Simulation summary

We ran DFT (PBEsol) on Ge2HfN4 (space group Cc) ((100)-plane biaxial strain: +1.5%) and found that its unit-cell parameter a is 6.395 angstrom, its unit cell dimension b is 10.05 angstrom, its lattice parameter c is 5.936 angstrom, its volumetric mass density is 7.546 g/cm^3, its average distance from each atom to its closest neighbor is 1.865 angstrom and its shortest N–X distance (X in the first shell) is 1.793 angstrom.
When Hg5S3SeTe (space group Imm2) (external pressure of 8 GPa) is calculated with DFT (PBE), the unit-cell parameter a is 4.233 angstrom, the unit cell dimension b is 4.233 angstrom, the lattice parameter c is 29.02 angstrom, the volumetric mass density is 8.339 g/cm^3, the average distance from each atom to its closest neighbor is 2.538 angstrom and the average of the 4 shortest interatomic distances from the Hg site is 2.569 angstrom.
When Zn2STe (space group P-4m2) ((110)-plane biaxial strain: -2.25%) is calculated with DFT (PBE), the unit-cell parameter a is 4.126 angstrom, the lattice parameter c is 5.667 angstrom, the volumetric mass density is 5.004 g/cm^3, the average distance from each atom to its closest neighbor is 2.456 angstrom, the shortest Zn–X distance (X in the first shell) is 2.405 angstrom and the maximum first-shell Zn–neighbour separation r_max is 2.609 angstrom.
We ran rev-vdW-DF2 on GeBi2Te4 (space group R-3m) (external pressure of 1.5 GPa) and found that its unit-cell parameter a is 4.319 angstrom, its lattice parameter c is 40.70 angstrom, its volumetric mass density is 7.584 g/cm^3, its average distance from each atom to its closest neighbor is 3.028 angstrom, its shortest Te–X distance (X in the first shell) is 2.985 angstrom and its maximum first-shell Te–neighbour separation r_max is 3.243 angstrom. In the lab, GeBi2Te4 (hexagonal, R-3m) at ambient pressure shows a density of 7.54 g/cm³. In the lab, GeBi2Te4 (trigonal, R-3m) at ambient pressure shows a = 4.322 Å.
When Sr2HfRuO6 (space group I4/m) is calculated with DFT-LDA, the unit-cell parameter a is 5.566 angstrom, the lattice parameter c is 7.976 angstrom, the volumetric mass density is 7.402 g/cm^3 and the average distance from each atom to its closest neighbor is 2.091 angstrom.
We ran DFT (PBE) on Ba3HfTi2O9 (space group Cmmm) (-2% strain applied along the [100] axis) and found that its unit-cell parameter a is 5.659 angstrom, its unit cell dimension b is 17.39 angstrom, its lattice parameter c is 4.131 angstrom, its volumetric mass density is 6.784 g/cm^3, its average distance from each atom to its closest neighbor is 2.170 angstrom and its shortest Hf–X distance (X in the first shell) is 2.065 angstrom.
When Fe2PtNi (space group Pmmm) is calculated with DFT (PBE), the unit-cell parameter a is 2.648 angstrom, the unit cell dimension b is 3.672 angstrom, the lattice parameter c is 5.230 angstrom, the volumetric mass density is 11.94 g/cm^3 and the average distance from each atom to its closest neighbor is 2.522 angstrom.
We ran DFT (PBEsol) on ScVSi2 (space group Pmc21) (+1.5% strain applied along the [001] axis) and found that its unit-cell parameter a is 3.626 angstrom, its unit cell dimension b is 5.015 angstrom, its lattice parameter c is 6.649 angstrom, its volumetric mass density is 4.177 g/cm^3, its average distance from each atom to its closest neighbor is 2.478 angstrom and its shortest V–X distance (X in the first shell) is 2.594 angstrom.
We ran DFT (PBEsol) on VSi5C6 (space group P-4m2) and found that its unit-cell parameter a is 3.090 angstrom, its lattice parameter c is 13.19 angstrom, its volumetric mass density is 3.472 g/cm^3, its average distance from each atom to its closest neighbor is 1.889 angstrom, its shortest V–X distance (X in the first shell) is 1.932 angstrom and its maximum first-shell V–neighbour separation r_max is 1.932 angstrom.
We ran DFT (PBEsol) on D03 Fe3Ga (treated as non-magnetic) and found that its unit-cell parameter a is 5.563 angstrom, its volumetric mass density is 9.154 g/cm^3 and its average distance from each atom to its closest neighbor is 2.409 angstrom. Experiment gives Fe3Ga (Fm-3m) a = 5.812 Å.
We ran DFT (PBEsol) on Ga3P2As (space group Cc) ((001)-plane biaxial strain: -1%) and found that its unit-cell parameter a is 6.678 angstrom, its unit cell dimension b is 11.57 angstrom, its lattice parameter c is 6.765 angstrom, its volumetric mass density is 4.656 g/cm^3, its average distance from each atom to its closest neighbor is 2.354 angstrom and its shortest Ga–X distance (X in the first shell) is 2.336 angstrom.
When PbCrSi (space group C2) is calculated with DFT (PBEsol), the unit-cell parameter a is 4.762 angstrom, the unit cell dimension b is 11.08 angstrom, the lattice parameter c is 6.469 angstrom, the volumetric mass density is 8.531 g/cm^3, the average distance from each atom to its closest neighbor is 2.569 angstrom and the β (conventional cell) is 100.5 °.
When alpha-tin (space group Fd-3m) (external pressure of 6 GPa) is calculated with DFT (PBEsol), the unit-cell parameter a is 6.303 angstrom, the volumetric mass density is 6.297 g/cm^3, the average distance from each atom to its closest neighbor is 2.729 angstrom, the shortest Sn–X distance (X in the first shell) is 2.729 angstrom, the maximum first-shell Sn–neighbour separation r_max is 2.729 angstrom and the ΔV/V0 is -10.45 %. Measurements on Sn (gray, Fd-3m) at ambient pressure find a = 6.489 Å (298 K). Measurements on Sn (grey, Fd-3m) at ambient pressure find a density of 5770 kg/m³ (298 K).
We ran DFT (PBEsol) on TlGaSeTe (space group Fmmm) (+0.8% strain applied along the [100] axis) and found that its unit-cell parameter a is 6.651 angstrom, its unit cell dimension b is 11.36 angstrom, its lattice parameter c is 11.69 angstrom, its volumetric mass density is 7.228 g/cm^3, its average distance from each atom to its closest neighbor is 2.724 angstrom and its shortest Se–X distance (X in the first shell) is 2.459 angstrom.
We ran DFT (PBE) on Pb4SnSeTe4 (space group Imm2) (-1.2% strain applied along the [001] axis) and found that its unit-cell parameter a is 4.594 angstrom, its unit cell dimension b is 6.478 angstrom, its lattice parameter c is 22.67 angstrom, its volumetric mass density is 7.565 g/cm^3, its average distance from each atom to its closest neighbor is 3.189 angstrom and its shortest Sn–X distance (X in the first shell) is 3.100 angstrom.
When A-type gadolinium oxide ((0001)-plane biaxial strain: -1%) is calculated with DFT (PBEsol), the unit-cell parameter a is 3.668 angstrom, the lattice parameter c is 5.902 angstrom, the volumetric mass density is 8.751 g/cm^3, the average distance from each atom to its closest neighbor is 2.285 angstrom, the shortest O–X distance (X in the first shell) is 2.213 angstrom and the maximum first-shell O–neighbour separation r_max is 2.572 angstrom. As measured, unstrained Gd2O3 (Ia-3) has a density of 7.407 g/cm³ (291 K, pycnometry).
When RbMn3NbO9 (space group Pmn21) is calculated with PBE+U, the unit-cell parameter a is 3.878 angstrom, the unit cell dimension b is 6.272 angstrom and the lattice parameter c is 14.85 angstrom.
We ran DFT (PBEsol) on Cd2ZrTiO6 (space group R3) and found that its unit-cell parameter a is 5.496 angstrom, its lattice parameter c is 14.19 angstrom, its volumetric mass density is 6.174 g/cm^3 and its average distance from each atom to its closest neighbor is 2.027 angstrom.
We ran PBE+D3(BJ) on Cd2I3Cl (space group R-3m) ((0001)-plane biaxial strain: +1.6%) and found that its unit-cell parameter a is 8.423 angstrom, its lattice parameter c is 20.03 angstrom, its volumetric mass density is 5.188 g/cm^3, its average distance from each atom to its closest neighbor is 2.893 angstrom, its shortest I–X distance (X in the first shell) is 2.980 angstrom and its maximum first-shell I–neighbour separation r_max is 2.988 angstrom.
We ran PBE+U on Ba3V2Ge4O14 (space group C2) and found that its unit-cell parameter a is 15.13 angstrom, its unit cell dimension b is 8.332 angstrom, its lattice parameter c is 5.434 angstrom and its β (conventional cell) is 92.00 °.
We ran DFT (PBEsol) on Ta2NbC2Si (space group I4mm) and found that its unit-cell parameter a is 3.069 angstrom, its lattice parameter c is 17.59 angstrom, its volumetric mass density is 10.16 g/cm^3 and its average distance from each atom to its closest neighbor is 2.248 angstrom.
We ran DFT (PBEsol) on Sn2Si6C7Ge (space group P3m1) and found that its unit-cell parameter a is 3.257 angstrom, its lattice parameter c is 22.09 angstrom, its volumetric mass density is 4.604 g/cm^3, its average distance from each atom to its closest neighbor is 1.937 angstrom, its shortest Si–X distance (X in the first shell) is 1.849 angstrom and its maximum first-shell Si–neighbour separation r_max is 1.973 angstrom.
When SnSi7C8 (space group Cm) (-4.5% strain applied along the [001] axis) is calculated with DFT (PBE), the unit-cell parameter a is 21.41 angstrom, the unit cell dimension b is 3.191 angstrom, the lattice parameter c is 5.224 angstrom, the volumetric mass density is 3.947 g/cm^3, the average distance from each atom to its closest neighbor is 1.879 angstrom and the shortest Si–X distance (X in the first shell) is 1.805 angstrom.
We ran rev-vdW-DF2 on PbGePBr (space group Pmn21) (+2% biaxial strain in the (010) plane) and found that its unit-cell parameter a is 3.948 angstrom, its unit cell dimension b is 11.30 angstrom, its lattice parameter c is 4.711 angstrom, its volumetric mass density is 6.175 g/cm^3, its average distance from each atom to its closest neighbor is 2.657 angstrom and its shortest P–X distance (X in the first shell) is 2.394 angstrom.